Simulation summary

Ba2DyCoO5 (P2_1, monoclinic) by PBE+U -> average volume per atom 16.9 Å³ per atom
antifluorite Rb2Se (Fm-3m), +2.4% biaxial strain in the (110) plane, other dimensions held by PBE0@PBE -> theoretical E_gap 3.21 eV
TiMoN2 (P-3m1, trigonal), P-3m1-ordered, unlike-pair fraction 25% by r2SCAN -> density of states within about 0.4 eV of the Fermi energy 0.327 states/eV per atom
LuGa2AlSe6 (R3, rhombohedral) by HSE06@PBE -> theoretical E_gap 0.94 eV
C40 TaSi2, (11-20) in-plane biaxial strain of -0.75% by PBEsol -> average volume per atom 14.2 Å³ per atom [measured: unstrained TaSi2 (P6422): volume 14.47 Å³/atom (diffraction)]
NiCuAl2 (P4/mmm, tetragonal), (001) in-plane biaxial strain of +2.4% by PBEsol -> density of states within about 0.2 eV of the Fermi energy 0.257 states/eV per atom, ⟨v_F⟩ 8.743 10⁵ m/s, strain energy 5.781 meV atom⁻¹
ordered Hg0.5Zn0.5S (P3m1, trigonal), ε = +2% along [11-20], all other strain components zero by PET-OMat-S+D3(BJ) (machine-learned potential) -> strain energy 2.399 meV atom⁻¹, uniaxial stress (+ tensile, − compressive) 1.657 GPa
TcO3 (Pm-3m, cubic) by PET-MAD-S 1.6 (machine-learned potential) -> lowest ω_opt(Γ) (< 0 if imaginary) 278.4 cm-1
ZrTa2Nb2N5 (R3m, rhombohedral) by PET-OMat-S (machine-learned potential) -> heat of formation -1.10 eV per atom
ordered Zr0.5Ti0.5O2 (Pmn2_1, orthorhombic), (001) in-plane biaxial strain of -1.5% by PBE (remark: doubtful) -> m_e* 1.56 m₀
KTlTe (Pnma, orthorhombic) by PBEsol -> hole conductivity effective mass (directional harmonic mean) 2.175 m₀
Ni8In3Bi (P-6m2, hexagonal), at a pressure of 3 GPa by r2SCAN -> density of states within about 0.4 eV of the Fermi energy 0.685 states/eV per atom
ordered Ge1.5Si1.5N4 (Cc, monoclinic), at a pressure of 20 GPa by HSE06@PBE -> theoretical smallest valence-to-conduction band gap at the same k-point 5.863 eV
AuAgHg2 (Pmm2, orthorhombic), biaxially strained by -2.25% in the (001) plane, cell otherwise fixed by r2SCAN -> electronic density of states at the Fermi level N(E_F) 0.303 states/eV per atom
MgAl (R-3m, rhombohedral) by PET-OMat-S (machine-learned potential) -> average volume per atom 19.4 Å³ per atom
anatase-type ZrO2, uniaxially strained by -1.5% along [001] by PBEsol -> average volume per atom 14.1 Å³ per atom [measured: unstrained ZrO2 (P21/c): volume 11.72 Å³/atom (diffraction)]